HSE06 run on Al4Si2SeS (space group I-42m) finished: energy relative to the I-4 order = 15.56 meV/atom
optB88-vdW run on NbRu3 (space group I4/mmm, tetragonal), -3.6% uniaxial strain along [001] finished: volume = 14.7 Å³/atom
PBEsol run on Co2Pb5 (space group R-3m, rhombohedral) finished: density of states within about 0.2 eV of the Fermi level = 0.668 states/eV per atom, shear modulus (Hill average) = 24.69 GPa, Young's modulus (Hill average) = 66.32 GPa, elastic constant C11 = 99.89 GPa, elastic constant C12 = 52.44 GPa, elastic constant C13 = 55.62 GPa
HSE06+BSE run on BaC4O4 (space group I4_1/amd, tetragonal) finished: binding energy of the lowest direct exciton = 2.915 eV, energy of the lowest bright exciton = 4.357 eV, refractive index at 589 nm with excitons = 1.727
PET-OMat-S (machine-learned potential) run on BaCl3Rb (space group R-3, rhombohedral) finished: bulk modulus = 14 GPa
HSE06+D3(BJ) run on CH4N2O (space group P-42_1m, tetragonal), at 3 GPa finished: calculated smallest direct gap = 6.821 eV, hole mass (harmonic mean over directions) = 4.068 m_e [experiment: CH4N2O (P-421m) at ambient pressure: optical gap 6.18 eV (optical data)]
r²SCAN run on Br (space group I4/mmm, tetragonal) finished: density of states within about 0.2 eV of the Fermi level = 0.409 states/eV per atom, mean Fermi velocity = 13.32 10⁵ m/s
HSE06 run on Cs2NiPdSe4Tl2 (space group Pmm2, orthorhombic) finished: volume = 30.6 Å³/atom